| formula | symmetry | case | observed | functional | remark | result |
|---|---|---|---|---|---|---|
| monoclinic Al₂ZnS₄ | No. 9 | - | Al2ZnS4 (Fd-3m): volume = 17.88 Å³/atom (diffraction) | r²SCAN | - | cell volume per atom 22.1 A^3/atom |
| zinc-blende BAs | - | - | shear modulus = 128 GPa (cubic), Young's modulus = 388 GPa (cubic, single crystal) | r²SCAN+rVV10 | - | rigidity modulus 138 GPa; Young's modulus E 313 GPa |
| Co6NiPt | P-6m2 | double counting: fixed, bands: pbesol, kelvin: 600 | - | PBEsol+DMFT at 600 K with a fixed double counting | - | DMFT magnetic-ion character of the band-edge states (lesser of the two edge values, 0 if there is no gap or a broad band defines it) 0.00 %; DMFT average long-lived local moment per Co atom 0.89 μB |
| monoclinic Ti₂BC | No. 12 | (10-1)-oriented surface | - | r²SCAN | - | surface energy γ 2.59 J/m² |
| triclinic Ru₂BiO₅ | No. 2 | - | - | r²SCAN+rVV10 | - | formation energy per atom -1.20 eV/atom |
| tetragonal In₃Rh | No. 136 | - | - | r²SCAN | - | theoretical density 8.37 g/cm3; energy above the lowest-energy combination of other phases -47 meV/atom; atomization energy per atom 3.55 eV/atom; electronic density of states at the Fermi level N(E_F) 0.19 per eV per atom |
| monoclinic Mn₂CoO₅ | No. 4 | - | - | r²SCAN+U | - | theoretical density 5.02 g/cm3; energy above the lowest-energy combination of other phases 14 meV/atom |
| rhombohedral Na₃SbTeSe₃ | No. 160 | - | - | r²SCAN+rVV10 | - | bulk modulus K 22 GPa |
| triclinic MoVS₄F | No. 1 | - | - | r²SCAN+rVV10 | - | cell volume per atom 18.1 A^3/atom |
| rhombohedral TiC₆ | No. 166 | bands: pbesol | - | PBEsol+Gutzwiller | - | mass enhancement in the Gutzwiller approximation 1.13; γ per f.u. (Gutzwiller) 10.1 mJ/(mol K²); RMS local magnetic moment along one axis on the most magnetic site (Gutzwiller approximation) 1.54 μB |
| monoclinic Y₃O₄ | No. 12 | - | - | r²SCAN+rVV10 | - | total magnetic moment per atom 0.00 Bohr magnetons per atom |
| monoclinic NbPO₅ | No. 15 | - | - | r²SCAN | - | formation energy per atom -2.48 eV/atom |
| cubic MgSe | No. 215 | - | MgSe (phase not stated): cohesive energy = 662 kJ/mol (heats of formation); MgSe (rock salt, Fm-3m): density = 4.2 g/cm³ | r²SCAN | - | theoretical density 2.96 g/cm3; energy above the lowest-energy combination of other phases 153 meV/atom; atomization energy per atom 3.44 eV/atom |
| hexagonal Al₃VZr₂ | No. 194 | - | - | r²SCAN | - | formation energy per atom -0.51 eV/atom |
| TmWO3(PO4) | P212121 | - | - | r²SCAN+rVV10 | 4f levels left out | calculated bandgap 3.81 eV |
| PdAgGa2 | P-3m1 | - | - | r²SCAN | - | cell volume per atom 16.8 A^3/atom |